LAK predicts that zinc-blende InSb [F-43m] has a volume of 37.8 Å³/atom. When it is measured, the volume is 33.98 Å³/atom (diffraction). SCAN gives CaWO4 [I41/a] a volume of 12.9 Å³/atom. Experiment gives it a volume of 13.03 Å³/atom (diffraction). HSE06+D3 gives rutile TiO2 [P42/mnm] a volume of 10.1 Å³/atom. In experiments on it, the volume is 10.38 Å³/atom (diffraction). HSEsol gives Si3U [Pm-3m] a volume of 15.9 Å³/atom. In experiments on it, the volume is 16.44 Å³/atom (diffraction). SCAN gives BaMn2P2 [I4/mmm] a volume of 21.0 Å³/atom. Experimentally, BaMn2P2 (I4/mmm) has a volume of 21.29 Å³/atom (diffraction). HSE06 predicts that cubic As2Si has a volume of 18.2 Å³/atom. In the lab, it shows a volume of 18.21 Å³/atom (diffraction). revPBE+D3 gives rock-salt PbTe [Fm-3m] a volume of 33.4 Å³/atom. Measurements on PbTe (Fm-3m) find a volume of 33.61 Å³/atom (298 K, diffraction). vdW-DF3-opt2 predicts that B2 LaMg [Pm-3m] has a volume of 30.3 Å³/atom. In experiments on LaMg (Pm-3m), the volume is 31.17 Å³/atom (diffraction). BLYP gives FeB-type PtY [Pnma] a volume of 23.4 Å³/atom. r2SCAN gives LiCa3OsO6 [R-3c] a volume of 12.1 Å³/atom. Experimentally, LiCa3OsO6 (R-3c) has a volume of 12.17 Å³/atom (290 K, diffraction). RPBE predicts that defect chalcopyrite Ga2S4Zn [I-4] has a volume of 22.7 Å³/atom. PBE+D3 gives CaF2 [Fm-3m] a volume of 13.6 Å³/atom. As measured, CaF2 (Fm-3m) has a volume of 13.59 Å³/atom (diffraction). AM05 predicts that almandine (Al2Fe3O12Si3) has a volume of 9.5 Å³/atom. Measurements on Al2Fe3O12Si3 (Ia-3d) find a volume of 9.57 Å³/atom (293 K, diffraction). B3LYP predicts that rock-salt SmTe [Fm-3m] (4f electrons not frozen in the core) has a volume of 38.6 Å³/atom. r2SCAN-L gives Cu3K3S7Th2 [Cmcm] a volume of 23.5 Å³/atom. Measurements on Cu3K3S7Th2 (Pbcn) find a volume of 23.32 Å³/atom (273 K, diffraction). PBEsol predicts that Ba3Ta2Se9 [P21/c] has a volume of 27.6 Å³/atom. Measurements on Ba3Ta2Se9 (P21/c) find a volume of 28.37 Å³/atom (273 K, diffraction).